Calculated properties

Experimentally, TaCsB2O6 (Pmn21) has a volume of 14.41 Å³/atom (diffraction). With GGA-PBEsol, we obtain for orthorhombic TaCsB2O6 (space group Amm2) a cell volume per atom of 14.6 Å^3/atom.

Calculations on rhombohedral ZrLi8O6 (space group R-3) with r²SCAN yield a cell volume per atom of 8.8 Å^3/atom.

Calculations on cubic TiHfBa2O6 (space group Fm-3m) with r²SCAN yield a cell volume per atom of 13.6 Å^3/atom.

With GGA-PBEsol, we obtain for tetragonal Ag2Pd (space group I4/mmm) a cell volume per atom of 15.8 Å^3/atom.